Formula; Symmetry; experimental value; Functional; Mean atomic volume [A^3/atom]
PbFCl-type FISr; -; -; r2SCAN meta-GGA; 27.8
Cl7CsMnRe; No. 156; -; r²SCAN+U; 28.1
GaMn3NiZn; No. 156; -; DFT (PBE); 13.2
AuSe2Tl; No. 127; -; r2SCAN meta-GGA; 27.8
RbLiLu2Te4; R-3m; -; r2SCAN meta-GGA; 32.0
CdO8PbSe2; No. 150; -; r2SCAN meta-GGA; 15.7
NiO3Rb; No. 194; -; r2SCAN meta-GGA; 15.0
BiCsO7P2; No. 8; -; r2SCAN meta-GGA; 17.8
Y2C6Te3; P-3m1; -; r2SCAN meta-GGA; 21.6
HORb; No. 19; -; r2SCAN meta-GGA; 15.8
DyIr2AlSi; P4/nmm; -; DFT (PBE); 17.3
Cl3Mo; No. 12; Cl3Mo (C2/c): volume = 22.32 Å³/atom (diffraction); DFT (PBE); 26.7